DFT results

Within GGA-PBEsol, Ba4SiGe3 (space group Cm) (-0.8% axial strain in the [010] direction) is found to have an average volume per atom of 31.0 Å^3/atom.
Within rMS-RPBEl, CeAg3As2 (space group P-3m1) is found to have an average volume per atom of 20.4 Å^3/atom.
When In2O3 (R-3c) is measured, the volume is 12.61 Å³/atom (diffraction). In2O3 (space group C2/m) was studied in MACE-MPA-0 (machine-learned potential), where its average volume per atom equals 12.7 Å^3/atom.
Within HSE, Al5N3PAs (space group C222) is found to have an average volume per atom of 14.0 Å^3/atom.
As measured, TaB2 (P6/mmm) has a volume of 8.98 Å³/atom (diffraction). Within MACE-MPA-0 (machine-learned potential), AlB2-type TaB2 is found to have an average volume per atom of 9.2 Å^3/atom.
Pt2PN3 (space group P21) was studied in PET-MAD-S 1.6 (machine-learned potential), where its average volume per atom equals 11.0 Å^3/atom.
Zn3HgSe4 (space group Cm) was studied in GGA-PBEsol, where its average volume per atom equals 23.9 Å^3/atom.
Within r²SCAN, Ti3VCrN5 (space group R3m) ((0001) in-plane biaxial strain of +2%) (remark: doubtful) is found to have an average volume per atom of 9.5 Å^3/atom.
Within GGA-PBEsol, CSi3 (space group Pmmn) is found to have an average volume per atom of 14.7 Å^3/atom.
In the lab, unstrained CrSi (P213) shows a volume of 12.33 Å³/atom (diffraction). B20 CrSi ((111) in-plane biaxial strain of +1.5%) was studied in BEEF-vdW, where its average volume per atom equals 12.3 Å^3/atom.
In experiments on CaMoO4 (I41/a), the volume is 12.99 Å³/atom (298 K, diffraction). Within SevenNet-0 (machine-learned potential), scheelite-type CaMoO4 (space group I41/a) is found to have an average volume per atom of 13.6 Å^3/atom.
K2MgCl2I2 (space group I4/mmm) (at 1.5 GPa) was studied in optB88-vdW, where its average volume per atom equals 29.6 Å^3/atom.
Within MACE-MPA-0 (machine-learned potential), B5Al3PSb7 (space group Pmm2) (-2.4% axial strain in the [100] direction) is found to have an average volume per atom of 20.9 Å^3/atom.
Within MACE-MPA-0 (machine-learned potential), HfCo2NiSi5 (space group P3m1) (-1.6% axial strain in the [0001] direction) is found to have an average volume per atom of 14.1 Å^3/atom.
Within rev-vdW-DF2, PdTa2Se6 (space group C2/m) is found to have an average volume per atom of 21.8 Å^3/atom.
Ag5Al4 (space group P63/mcm) was studied in EAM (force field), where its average volume per atom equals 17.7 Å^3/atom.
Within HSE, YFeC2 (space group Amm2) (remark: doubtful) is found to have an average volume per atom of 12.5 Å^3/atom.
Within rev-vdW-DF2, RuO4 (space group C2/c) is found to have an average volume per atom of 15.3 Å^3/atom.
Within N12, Sn5STe4 (space group R-3m) is found to have an average volume per atom of 29.8 Å^3/atom.
Within OFR2, CaRuCuSi2 (space group I-4m2) (-1% biaxial strain in the (001) plane) is found to have an average volume per atom of 16.0 Å^3/atom.
Pb2Hf2ZrO8 (space group C2/m) was studied in r²SCAN, where its average volume per atom equals 15.8 Å^3/atom.
Hf4Nb4Mo (space group I4/mmm) was studied in GGA-PBEsol, where its average volume per atom equals 18.9 Å^3/atom.
Pt3Ni4Cu (space group I4/mmm) (at a pressure of 5 GPa) was studied in PET-OMat-S (machine-learned potential), where its average volume per atom equals 12.6 Å^3/atom.
LiHf2N3 (space group P-3m1) was studied in PET-OMAD-S+D3(BJ) (machine-learned potential), where its average volume per atom equals 10.9 Å^3/atom.
Within GGA-PBEsol, Ge4SSeTe2 (space group R3m) (ordering with R3m symmetry, 40% of pairs unlike) is found to have an average volume per atom of 23.3 Å^3/atom.
WCrSi4C6 (space group P3m1) (+1.6% biaxial strain in the (0001) plane) was studied in r²SCAN, where its average volume per atom equals 11.2 Å^3/atom.
Within PET-OMat-S (machine-learned potential), Ca6Mg2N (space group Fm-3m) is found to have an average volume per atom of 30.6 Å^3/atom.
Within rVV10, C18H15ClF3NO (space group P1) (remark: doubtful: the cell isn't fully relaxed) is found to have an average volume per atom of 10.0 Å^3/atom.
K2MnGeF6 (space group R-3) (-1% biaxial strain in the (0001) plane) was studied in PET-OMat-S (machine-learned potential), where its average volume per atom equals 16.1 Å^3/atom.
ScTeCl (space group Pmmn) was studied in optPBE-vdW, where its average volume per atom equals 29.5 Å^3/atom.
Sr4RhAg3 (space group R-3m) was studied in GGA-PBEsol, where its average volume per atom equals 26.6 Å^3/atom.
Within MACE-MPA-0 (machine-learned potential), Ba2TeSe2 (space group I4/mmm) is found to have an average volume per atom of 35.1 Å^3/atom.